Relaxed structures from a DFT study of Co on Si's site in GeSi (F-43m)

They can include metastable forms and reference structures, such as a clean host or a free molecule. Learned potentials proposed many of the starting structures, and made any amorphous part.

A periodic cell (CoGe64Si63, charge -1, atomic moments summing to 1.7 μB), relaxed in r2SCAN with forces of up to 0.10 eV/Å left:
128
Lattice="-11.0936 0 11.0936 0 11.0936 11.0936 -11.0936 11.0936 0" pbc="T T T"
Ge -5.54 5.541 0
Ge -5.536 2.766 2.772
Ge -2.773 5.545 2.773
Ge -11.093 8.322 2.772
Ge -5.544 8.311 2.767
Ge -13.841 11.1 2.774
Si -9.694 9.722 4.135
Si -12.467 12.517 4.149
Si -4.158 4.158 4.166
Si -6.937 6.931 4.157
Ge -5.554 5.542 5.548
Ge -13.865 8.32 5.544
Ge -8.326 8.319 5.542
Ge -16.632 11.093 5.548
Ge -11.093 11.1 5.523
Ge -5.555 11.092 5.542
Ge -13.865 13.857 5.546
Ge -11.092 16.638 5.548
Ge -8.322 2.765 5.556
Ge -2.776 8.323 5.55
Si -6.933 4.152 6.944
Si -9.707 6.926 6.936
Si -4.161 6.926 6.934
Si -12.473 9.713 6.922
Si -6.936 9.7 6.932
Si -15.253 12.489 6.933
Si -9.701 12.475 6.92
Si -12.485 15.251 6.933
Ge -11.094 2.772 8.332
Ge -13.867 5.543 8.322
Ge -8.325 5.535 8.333
Ge -11.095 8.321 8.316
Ge -5.545 8.316 8.319
Ge -19.409 11.085 8.331
Ge -13.869 11.093 8.312
Ge -8.32 11.093 8.318
Ge -2.766 11.093 8.328
Ge -16.643 13.851 8.324
Ge -11.091 13.859 8.311
Ge -13.868 16.634 8.327
Ge -11.086 19.404 8.32
Si -9.7 4.136 9.737
Si -12.476 6.931 9.709
Si -6.933 6.928 9.707
Si -15.254 9.708 9.706
Si -9.705 9.704 9.706
Si -4.155 9.7 9.709
Si -18.036 12.489 9.718
Si -12.484 12.479 9.703
Si -6.93 12.478 9.704
Si -15.263 15.245 9.708
Si -9.708 15.248 9.702
Si -12.477 18.023 9.711
Ge -13.841 2.775 11.102
Ge -11.101 5.535 11.1
Ge -19.407 8.318 11.088
Ge -13.87 8.317 11.093
Ge -8.32 8.316 11.094
Ge -22.107 11.119 11.127
Ge -16.651 11.085 11.092
Ge -11.096 11.091 11.091
Ge -5.543 11.092 11.092
Ge -19.459 13.789 11.138
Ge -13.876 13.858 11.097
Ge -8.319 13.864 11.093
Ge -16.652 16.628 11.099
Ge -11.089 16.635 11.098
Ge -13.86 19.413 11.1
Si -12.47 4.154 12.517
Si -15.251 6.927 12.487
Si -9.707 6.927 12.48
Si -18.03 9.7 12.492
Si -12.482 9.703 12.482
Si -6.93 9.704 12.478
Co -20.819 12.479 12.498
Si -15.269 12.473 12.483
Si -9.706 12.476 12.48
Si -4.145 12.474 12.475
Si -18.056 15.228 12.471
Si -12.484 15.248 12.478
Si -6.928 15.246 12.482
Si -15.254 18.02 12.48
Si -9.702 18.029 12.479
Si -12.453 20.817 12.466
Ge -19.45 11.117 13.786
Ge -22.137 13.832 13.82
Ge -11.095 8.315 13.869
Ge -13.87 11.092 13.866
Ge -8.317 11.092 13.87
Ge -16.656 13.864 13.869
Ge -11.095 13.864 13.867
Ge -19.418 16.629 13.873
Ge -13.868 16.638 13.869
Ge -8.322 16.633 13.865
Ge -16.636 19.413 13.868
Si -18.053 12.458 15.227
Si -20.834 15.25 15.245
Si -15.242 20.807 15.246
Si -12.485 6.932 15.26
Si -15.26 9.703 15.252
Si -9.708 9.704 15.256
Si -12.484 12.478 15.255
Si -6.929 12.48 15.257
Si -15.258 15.247 15.251
Si -9.704 15.245 15.257
Si -18.027 18.022 15.251
Si -12.477 18.025 15.251
Ge -11.095 11.093 16.643
Ge -19.42 13.868 16.616
Ge -13.868 13.868 16.644
Ge -16.639 16.637 16.641
Ge -11.094 16.636 16.641
Ge -19.413 19.409 16.642
Si -12.477 9.701 18.034
Si -15.252 12.476 18.026
Si -9.708 12.472 18.04
Si -18.031 15.242 18.018
Si -12.477 15.249 18.032
Si -20.806 18.021 18.026
Si -15.252 18.026 18.027
Si -18.026 20.801 18.026
Ge -16.636 13.867 19.411
Ge -19.412 16.635 19.407
Ge -16.642 19.412 19.415
Si -12.453 12.462 20.825
Si -15.244 15.242 20.806
Si -18.026 18.017 20.8
Si -20.81 20.795 20.804

A periodic cell (CoGe64Si63, charge +1), relaxed in r2SCAN:
128
Lattice="-11.0936 0 11.0936 0 11.0936 11.0936 -11.0936 11.0936 0" pbc="T T T"
Ge -5.549 5.545 0.002
Ge -5.548 2.773 2.774
Ge -2.769 5.543 2.78
Ge -11.093 8.317 2.774
Ge -5.552 8.326 2.779
Si -9.72 9.72 4.149
Si -12.465 12.466 4.146
Si -4.16 4.158 4.159
Si -6.935 6.933 4.158
Ge -5.547 0.001 5.546
Ge -8.32 2.773 5.546
Ge -2.768 2.778 5.542
Ge -11.091 5.547 5.545
Ge -0.004 5.542 5.543
Ge -13.866 8.319 5.547
Ge -8.313 8.326 5.542
Ge -5.549 11.09 5.543
Ge -5.544 5.55 5.55
Ge -11.092 11.094 5.553
Ge -8.319 13.868 5.553
Si -6.935 4.159 6.933
Si -9.713 6.934 6.934
Si -4.158 6.938 6.934
Si -12.482 9.705 6.935
Si -6.935 9.711 6.933
Si -15.253 12.473 6.934
Si -9.705 12.48 6.937
Si -12.477 15.251 6.934
Ge -5.552 2.779 8.326
Ge -13.867 5.546 8.32
Ge -8.314 5.542 8.325
Ge -2.775 5.549 8.319
Ge -16.639 8.319 8.321
Ge -11.091 8.323 8.321
Ge -5.547 8.322 8.321
Ge -0.004 8.327 8.326
Ge -13.864 11.096 8.322
Ge -8.32 11.095 8.324
Ge -2.768 11.089 8.325
Ge -11.092 13.867 8.323
Ge -5.548 13.866 8.323
Ge -8.321 16.64 8.324
Si -9.722 4.149 9.719
Si -12.483 6.937 9.703
Si -6.934 6.933 9.71
Si -15.252 9.706 9.704
Si -9.705 9.707 9.709
Si -4.159 9.71 9.71
Si -18.041 12.468 9.722
Si -12.478 12.48 9.709
Si -6.934 12.48 9.709
Si -15.253 15.252 9.71
Si -9.707 15.253 9.709
Si -12.478 18.028 9.709
Ge -5.551 5.541 11.09
Ge -11.093 5.555 11.092
Ge -13.865 8.324 11.095
Ge -8.319 8.322 11.094
Ge -2.767 8.326 11.09
Ge -22.135 11.149 11.148
Ge -16.635 11.095 11.094
Ge -11.092 11.094 11.095
Ge -5.548 11.095 11.095
Ge -19.469 13.817 11.149
Ge -13.864 13.867 11.094
Ge -8.321 13.867 11.095
Ge -2.78 13.868 11.093
Ge -11.093 16.641 11.094
Ge -8.32 19.41 11.094
Si -12.467 4.149 12.463
Si -15.253 6.934 12.472
Si -9.705 6.937 12.481
Si -18.039 9.72 12.466
Si -12.478 9.708 12.481
Si -6.934 9.708 12.48
Co -20.8 12.478 12.483
Si -15.249 12.48 12.481
Si -9.706 12.48 12.481
Si -4.162 12.48 12.48
Si -18.039 15.241 12.495
Si -12.478 15.253 12.48
Si -6.934 15.252 12.482
Si -15.252 18.027 12.487
Si -9.706 18.026 12.481
Si -12.467 20.814 12.494
Ge -19.466 11.148 13.816
Ge -22.133 13.816 13.812
Ge -8.318 5.554 13.869
Ge -11.092 8.322 13.867
Ge -5.546 8.323 13.865
Ge -13.863 11.095 13.867
Ge -8.32 11.095 13.867
Ge -2.778 11.093 13.867
Ge -16.634 13.868 13.868
Ge -11.092 13.868 13.867
Ge -13.864 16.641 13.865
Ge -8.32 16.639 13.866
Si -18.038 12.496 15.242
Si -20.783 15.241 15.241
Si -12.477 6.934 15.252
Si -15.253 9.711 15.251
Si -9.706 9.709 15.253
Si -12.477 12.48 15.252
Si -6.933 12.48 15.254
Si -15.249 15.257 15.255
Si -9.705 15.252 15.253
Si -18.021 18.031 15.258
Si -12.481 18.026 15.255
Si -15.254 20.797 15.258
Ge -13.866 8.322 16.64
Ge -8.321 8.324 16.64
Ge -11.092 11.095 16.639
Ge -13.864 13.867 16.639
Ge -16.64 16.638 16.64
Si -12.476 9.711 18.027
Si -15.252 12.492 18.028
Si -9.706 12.48 18.025
Si -18.024 15.257 18.031
Si -12.481 15.258 18.024
Si -20.791 18.028 18.028
Si -15.253 18.026 18.026
Si -18.022 20.797 18.026
Ge -8.319 11.094 19.409
Ge -11.094 13.869 19.408
Si -12.467 12.497 20.813
Si -15.256 15.257 20.798
Si -18.024 18.025 20.799
Si -20.785 20.815 20.814

A periodic cell (CoGe64Si63, atomic moments summing to 1 μB), relaxed in r2SCAN:
128
Lattice="-11.0936 0 11.0936 0 11.0936 11.0936 -11.0936 11.0936 0" pbc="T T T"
Ge -2.771 2.772 -0.001
Ge -5.545 5.545 0
Ge -5.543 2.77 2.771
Ge -8.321 5.547 2.772
Ge -2.765 5.535 2.773
Ge -11.094 8.324 2.775
Ge -5.547 8.32 2.773
Ge -13.866 11.09 2.775
Si -4.156 4.155 4.161
Si -6.934 6.935 4.158
Si -9.703 9.716 4.151
Si -12.465 12.472 4.151
Ge -5.547 0.002 5.547
Ge -8.321 2.771 5.549
Ge -11.093 5.544 5.548
Ge -5.545 5.545 5.546
Ge -13.863 8.318 5.546
Ge -8.319 8.319 5.548
Ge -2.773 8.317 5.548
Ge -5.547 11.09 5.546
Ge -13.861 13.858 5.542
Ge -8.319 13.867 5.546
Ge -11.091 16.628 5.542
Ge -11.089 11.088 5.55
Si -6.93 4.155 6.935
Si -9.708 6.928 6.935
Si -4.157 6.929 6.936
Si -12.48 9.705 6.937
Si -6.934 9.705 6.933
Si -15.251 12.477 6.935
Si -9.701 12.477 6.935
Si -12.478 15.246 6.931
Ge -11.092 2.772 8.321
Ge -13.866 5.546 8.32
Ge -8.316 5.539 8.324
Ge -16.641 8.318 8.323
Ge -11.091 8.317 8.322
Ge -5.545 8.318 8.319
Ge -19.412 11.093 8.322
Ge -13.865 11.093 8.325
Ge -8.319 11.088 8.324
Ge -2.77 11.09 8.324
Ge -16.642 13.859 8.323
Ge -11.089 13.866 8.321
Ge -5.548 13.865 8.323
Ge -13.862 16.636 8.322
Ge -8.32 16.639 8.321
Si -9.701 4.143 9.718
Si -12.478 6.93 9.709
Si -6.929 6.927 9.706
Si -15.254 9.706 9.709
Si -9.705 9.701 9.711
Si -4.155 9.702 9.709
Si -18.037 12.48 9.721
Si -12.477 12.482 9.71
Si -6.935 12.477 9.71
Si -15.254 15.248 9.706
Si -9.706 15.254 9.71
Si -12.477 18.03 9.709
Ge -11.09 5.537 11.092
Ge -19.413 8.326 11.094
Ge -13.866 8.317 11.095
Ge -8.319 8.311 11.093
Ge -22.148 11.134 11.141
Ge -16.64 11.092 11.098
Ge -11.093 11.09 11.095
Ge -5.547 11.088 11.092
Ge -19.455 13.819 11.134
Ge -13.867 13.866 11.097
Ge -8.319 13.867 11.096
Ge -16.641 16.631 11.093
Ge -11.091 16.644 11.096
Ge -13.863 19.414 11.097
Si -12.462 4.139 12.48
Si -15.25 6.928 12.48
Si -9.705 6.924 12.48
Si -18.041 9.721 12.486
Si -12.477 9.701 12.483
Si -6.934 9.701 12.479
Co -20.793 12.475 12.474
Si -15.252 12.477 12.485
Si -9.705 12.477 12.481
Si -4.158 12.474 12.476
Si -18.038 15.237 12.475
Si -12.478 15.254 12.48
Si -6.932 15.253 12.482
Si -15.253 18.022 12.481
Si -9.705 18.034 12.482
Si -12.468 20.811 12.48
Ge -19.459 11.135 13.831
Ge -22.143 13.806 13.823
Ge -11.093 8.31 13.868
Ge -13.864 11.089 13.868
Ge -8.319 11.09 13.868
Ge -16.643 13.867 13.867
Ge -11.091 13.867 13.866
Ge -19.412 16.63 13.867
Ge -13.868 16.639 13.867
Ge -16.639 19.41 13.867
Si -18.038 12.48 15.242
Si -20.801 15.232 15.237
Si -12.48 6.925 15.256
Si -15.254 9.704 15.253
Si -9.707 9.701 15.252
Si -12.477 12.477 15.252
Si -6.933 12.482 15.252
Si -15.254 15.252 15.254
Si -9.705 15.253 15.254
Si -18.027 18.024 15.253
Si -12.478 18.024 15.252
Si -15.254 20.798 15.257
Ge -11.095 11.088 16.639
Ge -13.864 13.866 16.638
Ge -16.641 16.639 16.64
Ge -19.413 19.41 16.642
Si -12.478 9.703 18.031
Si -15.251 12.488 18.028
Si -9.709 12.475 18.027
Si -18.026 15.253 18.028
Si -12.48 15.251 18.028
Si -20.798 18.022 18.026
Si -15.254 18.027 18.027
Si -18.025 20.799 18.028
Ge -22.182 19.415 19.417
Si -12.465 12.48 20.814
Si -15.252 15.253 20.8
Si -18.028 18.026 20.804
Si -20.802 20.817 20.815

A periodic cell (CoGe27Si26, charge -1, atomic moments summing to 1.7 μB), relaxed in r2SCAN:
54
Lattice="-8.3202 0 8.3202 0 8.3202 8.3202 -8.3202 8.3202 0" pbc="T T T"
Ge -2.786 5.546 2.762
Ge -8.325 5.553 2.776
Si -6.9 6.94 4.138
Si -9.663 9.694 4.124
Si -4.157 4.157 4.16
Ge -5.556 5.543 5.536
Ge -8.302 8.305 5.534
Ge -11.101 11.071 5.545
Ge -8.318 13.869 5.555
Si -6.933 4.16 6.934
Si -9.709 6.942 6.927
Si -4.157 6.927 6.924
Si -6.934 9.708 6.932
Si -9.711 12.468 6.927
Si -12.525 9.684 6.972
Ge -11.07 2.756 8.313
Ge -8.33 5.548 8.311
Ge -13.86 5.552 8.311
Ge -11.11 8.299 8.333
Ge -5.543 8.314 8.319
Ge -8.32 11.089 8.326
Ge -11.086 13.864 8.319
Ge -5.615 2.786 8.379
Ge -16.569 8.378 8.38
Si -9.698 4.158 9.711
Si -12.508 6.944 9.739
Si -6.936 6.929 9.706
Co -15.266 9.738 9.704
Si -9.717 9.703 9.706
Si -4.153 9.71 9.705
Si -12.488 12.478 9.703
Si -6.931 12.491 9.705
Si -9.691 15.257 9.674
Ge -8.247 2.796 11.039
Ge -13.944 8.387 11.027
Ge -8.327 8.312 11.095
Ge -11.114 11.075 11.099
Ge -5.548 11.091 11.09
Ge -13.86 13.869 11.101
Ge -11.076 16.632 11.078
Si -9.72 6.926 12.485
Si -12.505 9.653 12.459
Si -6.935 9.706 12.479
Si -15.255 12.484 12.485
Si -9.708 12.464 12.476
Si -12.468 15.257 12.479
Ge -11.096 8.335 13.865
Ge -13.859 11.075 13.853
Ge -8.329 11.076 13.88
Ge -11.091 13.854 13.867
Ge -13.879 16.621 13.868
Si -9.685 9.651 15.271
Si -12.476 12.461 15.255
Si -15.284 15.258 15.266

A periodic cell (CoGe27Si26, charge +1), relaxed in HSE06 with forces of up to 0.11 eV/Å left:
54
Lattice="-8.3202 0 8.3202 0 8.3202 8.3202 -8.3202 8.3202 0" pbc="T T T"
Ge -5.533 5.536 0.005
Ge -5.542 2.774 2.775
Ge -8.313 5.537 2.789
Ge -8.329 11.091 2.803
Si -6.945 6.962 4.139
Si -4.165 4.174 4.155
Si -9.715 9.656 4.186
Ge -5.532 5.575 5.54
Ge -2.766 2.817 5.554
Ge -11.083 5.538 5.556
Ge -8.304 8.312 5.574
Ge -2.767 8.318 5.553
Ge -5.526 11.08 5.558
Si -6.946 4.165 6.929
Si -9.697 6.923 6.94
Si -4.158 6.951 6.944
Si -12.453 9.656 6.926
Si -6.923 9.716 6.946
Si -9.685 12.491 6.955
Ge -8.308 5.551 8.331
Ge -2.754 5.573 8.316
Ge -11.064 8.311 8.334
Ge -5.542 8.326 8.333
Ge -13.839 11.09 8.309
Ge -8.306 11.093 8.335
Ge -2.766 11.083 8.317
Ge -16.551 8.394 8.408
Si -9.708 4.163 9.69
Si -6.925 6.94 9.715
Si -12.5 6.962 9.69
Si -9.696 9.716 9.718
Si -4.154 9.718 9.711
Co -15.256 9.842 9.705
Si -12.46 12.48 9.747
Si -6.925 12.489 9.716
Si -9.676 15.275 9.748
Ge -13.952 8.412 11.009
Ge -11.099 5.575 11.11
Ge -8.307 8.325 11.097
Ge -2.787 8.314 11.099
Ge -11.081 11.08 11.116
Ge -13.861 13.873 11.1
Si -9.694 6.951 12.483
Si -12.495 9.693 12.465
Si -6.928 9.718 12.484
Si -15.217 12.482 12.502
Si -9.701 12.476 12.495
Si -12.47 15.242 12.492
Ge -8.322 5.572 13.886
Ge -5.543 8.315 13.854
Ge -8.32 11.083 13.875
Si -9.681 9.694 15.28
Si -12.467 12.477 15.257
Si -15.216 15.274 15.284

A periodic cell (CoGe27Si26, charge +1), relaxed in HSE06:
54
Lattice="-8.3202 0 8.3202 0 8.3202 8.3202 -8.3202 8.3202 0" pbc="T T T"
Ge -2.769 2.769 0.002
Ge -5.541 5.538 0.011
Ge -2.778 0 2.78
Ge -5.541 2.769 2.777
Ge -0.019 2.818 2.814
Ge -8.309 5.539 2.78
Si -4.164 4.175 4.155
Si -6.948 6.944 4.16
Si -9.702 9.678 4.173
Ge -5.54 0.001 5.541
Ge -5.535 5.566 5.548
Ge -8.315 2.769 5.551
Ge -2.767 2.809 5.553
Ge -11.082 5.537 5.557
Ge -8.307 8.32 5.566
Ge -5.534 11.087 5.559
Si -6.947 4.176 6.929
Si -9.706 6.94 6.934
Si -4.152 6.952 6.938
Si -12.466 9.678 6.938
Si -6.922 9.713 6.945
Si -9.688 12.493 6.952
Ge -5.51 2.818 8.295
Ge -8.316 5.564 8.322
Ge -2.762 5.566 8.319
Ge -16.633 8.325 8.322
Ge -11.074 8.319 8.333
Ge -5.54 8.321 8.331
Ge -8.308 11.09 8.333
Si -9.707 4.172 9.689
Si -12.482 6.944 9.691
Si -6.925 6.938 9.714
Si -9.696 9.713 9.719
Si -4.153 9.714 9.71
Co -15.249 9.774 9.71
Si -12.463 12.492 9.744
Si -6.925 12.481 9.716
Si -9.691 15.264 9.742
Ge -11.09 5.565 11.107
Ge -13.858 8.326 11.106
Ge -8.309 8.32 11.099
Ge -11.081 11.086 11.108
Ge -13.853 13.886 11.108
Si -9.701 6.952 12.489
Si -12.473 9.71 12.489
Si -6.929 9.714 12.485
Si -15.219 12.494 12.501
Si -9.697 12.482 12.487
Si -12.461 15.256 12.499
Ge -8.319 5.566 13.88
Ge -11.084 8.333 13.876
Si -9.697 9.713 15.262
Si -12.473 12.483 15.262
Si -15.218 15.262 15.267

A periodic cell (CoGe27Si26, net moment 1 μB), relaxed in HSE06:
54
Lattice="-8.3202 0 8.3202 0 8.3202 8.3202 -8.3202 8.3202 0" pbc="T T T"
Ge -0.023 2.789 2.786
Ge -8.302 5.577 2.771
Si -6.894 6.96 4.15
Si -4.159 4.163 4.159
Si -9.699 9.665 4.162
Ge -2.769 2.777 5.545
Ge -5.55 5.547 5.544
Ge -2.772 8.315 5.544
Ge -8.3 8.302 5.558
Ge -5.526 11.079 5.556
Ge -8.315 13.868 5.551
Si -6.943 4.15 6.918
Si -9.7 6.926 6.939
Si -4.153 6.927 6.929
Si -12.477 9.668 6.934
Si -6.928 9.711 6.939
Si -9.7 12.479 6.937
Ge -8.33 0.073 8.299
Ge -5.536 2.788 8.289
Ge -8.313 5.533 8.32
Ge -13.868 5.579 8.333
Ge -11.083 8.305 8.336
Ge -5.542 8.307 8.316
Ge -8.31 11.094 8.328
Ge -2.784 11.086 8.305
Ge -11.083 13.87 8.322
Si -9.712 4.15 9.691
Si -6.93 6.928 9.707
Si -12.491 6.964 9.74
Co -15.254 9.736 9.702
Si -9.699 9.711 9.71
Si -4.164 9.709 9.702
Si -12.474 12.46 9.722
Si -6.928 12.5 9.708
Si -9.688 15.285 9.698
Ge -11.096 5.547 11.087
Ge -8.32 8.308 11.095
Ge -2.783 8.31 11.086
Ge -13.87 8.392 11.096
Ge -11.082 11.08 11.111
Ge -5.546 11.095 11.088
Ge -13.868 13.85 11.091
Si -9.709 6.926 12.482
Si -12.468 9.682 12.489
Si -6.932 9.71 12.472
Si -15.238 12.462 12.488
Si -9.694 12.5 12.466
Si -12.482 15.241 12.474
Ge -5.55 8.307 13.852
Ge -8.333 11.085 13.852
Ge -11.091 13.86 13.867
Si -9.724 9.699 15.233
Si -12.492 12.5 15.265
Si -15.264 15.281 15.264

A periodic cell (CoGe27Si26, charge -3, net moment 2 μB), relaxed in HSE06:
54
Lattice="-8.3202 0 8.3202 0 8.3202 8.3202 -8.3202 8.3202 0" pbc="T T T"
Ge -5.542 2.788 2.775
Ge -8.323 5.588 2.771
Ge -11.074 8.318 2.777
Si -9.684 9.767 4.133
Si -4.151 4.195 4.166
Si -6.88 6.959 4.155
Ge -11.091 5.544 5.547
Ge -8.324 8.321 5.523
Ge -11.094 11.08 5.543
Ge -8.312 2.779 5.575
Ge -5.577 5.544 5.554
Ge -13.859 8.319 5.566
Si -9.691 6.937 6.943
Si -4.143 6.941 6.91
Si -6.935 9.719 6.922
Si -9.716 12.511 6.921
Si -6.87 4.129 6.976
Si -12.501 9.766 6.954
Ge -8.289 0.067 8.349
Ge -11.064 2.78 8.325
Ge -8.313 5.511 8.324
Ge -13.865 5.588 8.314
Ge -11.111 8.318 8.312
Ge -5.54 8.319 8.311
Ge -8.321 11.11 8.316
Ge -11.101 13.868 8.346
Ge -13.968 10.982 8.416
Si -12.52 12.452 9.642
Si -9.699 15.289 9.648
Si -6.932 6.933 9.706
Co -15.223 9.57 9.731
Si -9.715 9.719 9.702
Si -4.15 9.717 9.707
Si -6.931 12.514 9.705
Si -9.661 4.129 9.766
Si -12.481 6.958 9.758
Ge -16.54 10.981 10.987
Ge -11.081 5.543 11.06
Ge -13.859 8.348 11.099
Ge -8.326 8.32 11.098
Ge -11.116 11.105 11.085
Ge -13.869 13.832 11.088
Si -15.317 12.453 12.434
Si -9.725 6.94 12.495
Si -12.489 9.688 12.468
Si -6.929 9.717 12.488
Si -9.693 12.482 12.472
Si -12.49 15.256 12.469
Ge -13.874 11.105 13.838
Ge -11.09 8.374 13.865
Ge -16.609 13.868 13.858
Si -9.687 9.679 15.271
Si -12.489 12.48 15.263
Si -15.309 15.291 15.26

A periodic cell (CoGe27Si26, charge -1), relaxed in HSE06:
54
Lattice="-8.3202 0 8.3202 0 8.3202 8.3202 -8.3202 8.3202 0" pbc="T T T"
Ge -8.303 5.628 2.765
Si -9.667 9.683 4.125
Si -4.152 4.161 4.164
Si -6.867 6.985 4.158
Ge -11.091 5.564 5.547
Ge -2.775 8.284 5.541
Ge -11.09 11.075 5.547
Ge -5.553 5.524 5.56
Ge -8.303 8.309 5.552
Si -9.691 6.934 6.947
Si -4.164 6.921 6.938
Si -6.926 9.722 6.938
Si -9.708 12.483 6.929
Si -6.909 4.105 6.968
Si -12.513 9.683 6.97
Ge -8.373 0.22 8.249
Ge -8.32 5.508 8.315
Ge -13.875 5.629 8.331
Ge -11.088 8.31 8.335
Ge -5.55 8.311 8.325
Ge -8.306 11.111 8.331
Ge -11.095 13.856 8.331
Ge -14.016 10.932 8.458
Si -9.666 4.104 9.725
Si -6.933 6.909 9.705
Co -15.246 9.445 9.709
Si -9.7 9.722 9.71
Si -4.163 9.723 9.699
Si -12.518 12.424 9.688
Si -6.931 12.537 9.706
Si -9.682 15.323 9.655
Si -12.489 6.991 9.768
Ge -16.495 10.931 10.944
Ge -11.081 5.527 11.082
Ge -8.312 8.312 11.087
Ge -2.775 8.314 11.081
Ge -11.076 11.114 11.105
Ge -5.555 11.11 11.082
Ge -13.861 13.832 11.096
Ge -13.806 8.497 11.167
Si -15.271 12.425 12.44
Si -9.7 6.92 12.471
Si -6.937 9.723 12.474
Si -9.686 12.534 12.458
Si -12.489 15.255 12.466
Si -12.402 9.738 12.555
Ge -8.332 11.117 13.849
Ge -5.554 8.313 13.859
Ge -13.853 11.114 13.881
Ge -16.628 13.853 13.857
Si -9.791 9.743 15.165
Si -12.5 12.534 15.271
Si -15.305 15.319 15.264
Ge -11.108 11.117 16.625

A periodic cell (CoGe27Si26, charge -1), relaxed in HSE06:
54
Lattice="-8.3202 0 8.3202 0 8.3202 8.3202 -8.3202 8.3202 0" pbc="T T T"
Ge -5.554 2.791 2.762
Ge -8.307 5.616 2.77
Si -9.686 9.684 4.145
Si -4.153 4.162 4.164
Si -6.868 6.97 4.164
Ge -11.091 5.568 5.547
Ge -2.774 8.305 5.543
Ge -11.09 11.081 5.548
Ge -5.551 5.529 5.559
Ge -8.302 8.308 5.552
Si -9.69 6.936 6.949
Si -4.16 6.928 6.934
Si -12.495 9.684 6.95
Si -6.927 9.721 6.938
Si -9.706 12.483 6.93
Si -6.911 4.121 6.954
Ge -8.373 0.144 8.249
Ge -8.318 5.511 8.318
Ge -13.868 5.616 8.327
Ge -11.088 8.309 8.336
Ge -5.549 8.313 8.324
Ge -8.306 11.111 8.331
Ge -11.097 13.857 8.327
Ge -13.957 10.986 8.392
Si -9.68 4.121 9.725
Si -6.933 6.914 9.704
Co -15.246 9.496 9.713
Si -9.699 9.722 9.709
Si -4.163 9.723 9.701
Si -12.508 12.436 9.69
Si -6.93 12.535 9.706
Si -9.692 15.304 9.658
Si -12.482 6.974 9.767
Ge -16.562 10.991 11.008
Ge -11.083 5.532 11.085
Ge -8.313 8.314 11.088
Ge -2.775 8.314 11.08
Ge -11.08 11.108 11.104
Ge -13.864 13.836 11.093
Ge -13.804 8.428 11.166
Si -9.704 6.928 12.476
Si -12.427 9.725 12.531
Si -6.936 9.722 12.474
Si -15.268 12.439 12.453
Si -9.693 12.526 12.464
Si -12.489 15.255 12.463
Ge -5.554 8.312 13.857
Ge -13.853 11.108 13.877
Ge -8.331 11.113 13.851
Ge -16.631 13.856 13.857
Si -9.764 9.733 15.191
Si -12.493 12.525 15.265
Si -15.299 15.301 15.256
Ge -11.103 11.113 16.627

A periodic cell (CoGe27Si26, charge -2, net moment 1 μB), relaxed in HSE06:
54
Lattice="-8.3202 0 8.3202 0 8.3202 8.3202 -8.3202 8.3202 0" pbc="T T T"
Ge -5.55 2.785 2.777
Ge -8.322 5.578 2.772
Ge -11.067 8.32 2.755
Si -9.643 9.731 4.097
Si -4.152 4.173 4.171
Si -6.881 6.94 4.16
Ge -8.306 8.318 5.526
Ge -11.095 11.064 5.546
Ge -8.326 2.777 5.565
Ge -5.566 5.533 5.558
Ge -11.097 5.553 5.551
Ge -13.884 8.316 5.575
Si -4.147 6.934 6.915
Si -9.714 6.968 6.932
Si -6.933 9.72 6.929
Si -9.722 12.49 6.925
Si -6.921 4.158 6.963
Si -12.547 9.733 6.997
Ge -8.306 0.058 8.327
Ge -11.072 2.773 8.317
Ge -13.87 5.583 8.319
Ge -8.332 5.562 8.311
Ge -11.123 8.319 8.337
Ge -5.537 8.32 8.311
Ge -8.324 11.104 8.321
Ge -11.106 13.857 8.337
Ge -14.01 11.076 8.455
Si -9.696 15.269 9.647
Si -9.676 4.156 9.723
Si -6.935 6.95 9.709
Co -15.236 9.574 9.727
Si -9.718 9.72 9.709
Si -4.157 9.721 9.707
Si -12.515 12.478 9.695
Si -6.933 12.507 9.705
Si -12.488 6.942 9.767
Ge -16.502 11.076 10.96
Ge -11.084 5.533 11.079
Ge -13.86 8.345 11.114
Ge -8.334 8.321 11.106
Ge -11.114 11.099 11.1
Ge -13.854 13.887 11.109
Si -9.728 6.935 12.498
Si -12.486 9.685 12.481
Si -6.936 9.717 12.49
Si -15.269 12.482 12.452
Si -9.702 12.491 12.476
Si -12.473 15.293 12.486
Ge -11.096 8.361 13.869
Ge -13.865 11.1 13.852
Ge -16.63 13.854 13.859
Si -9.699 9.679 15.259
Si -12.488 12.487 15.267
Si -15.319 15.267 15.261

A periodic cell (CoGe27Si26, charge -2, net moment 3 μB), relaxed in HSE06:
54
Lattice="-8.3202 0 8.3202 0 8.3202 8.3202 -8.3202 8.3202 0" pbc="T T T"
Ge -5.548 2.778 2.775
Ge -8.327 5.566 2.782
Ge -11.082 8.314 2.777
Si -6.897 6.961 4.143
Si -4.16 4.183 4.164
Si -9.7 9.739 4.155
Ge -5.571 5.561 5.541
Ge -8.322 8.313 5.536
Ge -11.095 11.085 5.548
Ge -8.321 2.769 5.58
Ge -13.867 8.314 5.562
Si -6.891 4.157 6.945
Si -9.699 6.929 6.944
Si -4.154 6.941 6.926
Si -12.489 9.739 6.944
Si -6.935 9.717 6.924
Si -9.71 12.501 6.933
Ge -11.065 2.769 8.322
Ge -8.315 5.519 8.328
Ge -13.862 5.566 8.317
Ge -11.107 8.313 8.322
Ge -5.547 8.322 8.321
Ge -13.884 11.072 8.342
Ge -8.321 11.099 8.322
Ge -11.089 13.88 8.343
Ge -16.595 8.358 8.368
Si -6.935 6.933 9.709
Si -12.5 6.961 9.745
Si -9.718 9.717 9.709
Si -4.151 9.716 9.709
Co -15.258 9.755 9.706
Si -12.49 12.479 9.67
Si -6.935 12.504 9.709
Si -9.691 15.279 9.674
Si -9.698 4.157 9.751
Ge -13.917 8.362 11.047
Ge -11.102 5.561 11.073
Ge -8.322 8.322 11.097
Ge -16.622 11.072 11.079
Ge -11.121 11.091 11.098
Ge -13.872 13.842 11.092
Si -9.717 6.941 12.49
Si -12.504 9.663 12.46
Si -6.935 9.717 12.493
Si -15.295 12.478 12.474
Si -9.7 12.469 12.479
Si -12.487 15.25 12.478
Ge -13.866 11.091 13.842
Ge -11.097 8.349 13.867
Ge -16.62 13.88 13.875
Ge -11.093 13.853 13.871
Si -9.687 9.66 15.277
Si -12.485 12.469 15.263
Si -15.291 15.279 15.273
